DFT results

Crystal; Symmetry; System; Theory; Remark; Result; experiment
ZnCaSi2N4; I-4, no. 82; -; GGA-PBEsol; -; formation energy per atom -1.05 eV atom⁻¹; -
BiIn3ZnTe4; P1, no. 1; -; LDA; -; volume 33.2 Å³ per atom; -
Sc4SnTe7; P-3m1, no. 164; -; LDA; -; lowest zone-center optical phonon frequency (negative if imaginary) 16.48 cm-1; -
ordered CsK0.5Rb0.5Se0.5S0.5; I212121, no. 24; -; AM05; doubtful: it includes the strain energy of another functional's geometry; formation energy per atom -0.99 eV atom⁻¹; -
antifluorite magnesium silicide; -; -1.2% uniaxial strain along [001]; r²SCANh; -; calculated band-gap energy 0.70 eV; unstrained Mg2Si (cubic, Fm-3m): band gap = 0.77 eV
CuCoRhTa; F-43m, no. 216; -; OFR2; -; "average DOS within approximately ±0.2 eV of the Fermi level 0.291 states/eV per atom; average Fermi velocity 4.066 10⁵ m/s"; -
BeZnS2; Pmn21; -; GGA-PBEsol; -; static ε_r 8.3; -
pyrochlore lutetium pyrogermanate; Fd-3m, no. 227; -; GGA-PBEsol; -; volume 10.8 Å³ per atom; Lu2Ge2O7 (P41212): volume = 12.57 Å³/atom (diffraction)